First-principles data

r2SCAN gives Ag3 Y2 (space group I4/mmm) a mass density of 7.456 g/cc, a mean nearest-neighbour distance of 3.039 Å, an a of 3.669 Å, a lattice constant c of 16.59 Å and a mean distance d_avg of the 14 nearest atoms from the Y site of 3.302 Å.
r2SCAN gives Cd2 Hg1 S2 Se1 (space group I-4m2) a mean atomic volume of 26.8 Å³ per atom.
AK13 predicts that Ca1 Cd1 Se1 Te2 Zn1 (space group C2) has an electron band mass of 0.33 m_e.
r²SCAN+SOC predicts that AlB2-type BaGa2 has a calculated band gap E_g of 0.00 eV.
PBEsol gives Ni2 Ru1 W1 (space group P4/mmm) an elastic Debye temperature θ_D of 461.1 K.
PET-OMAD-S (machine-learned potential) gives In1 Sb1 Se2 (space group R3m) (on the lattice of AlInSe2) (remark: without LO-TO splitting) a highest optical phonon frequency at Γ of 194 cm-1.
r2SCAN predicts that O4 Si1 Zn2 (space group I-42m) (+1% uniaxial strain along [001]) has a strain averaged over the two transverse directions of -0.425 %.
BEEF-vdW predicts that Hf1 Mo2 P4 Ta1 (space group Amm2) has an E_form of -0.80 eV per atom.
WC predicts that ordered Mg0.8Zn0.2O (space group Immm) has an electron band mass of 0.31 m_e.
PBEsol gives Ta1 Ti1 W1 (space group Imma) a softest optical mode frequency at q = 0 (negative if unstable) of 109.4 cm-1, a λ_e-ph of 0.447 and an average distance an electron travels between collisions at 300 K of 3.201 nm.
PBEsol gives Ag4Si (space group Cmmm) an E_form of 0.10 eV per atom.
MEAM (force field) predicts that L12 TiPt3 (space group Pm-3m) (at 8 GPa) has a mean atomic volume of 14.9 Å³ per atom. In the lab, TiPt3 (Pm-3m) at ambient pressure shows a volume of 14.80 Å³/atom (diffraction).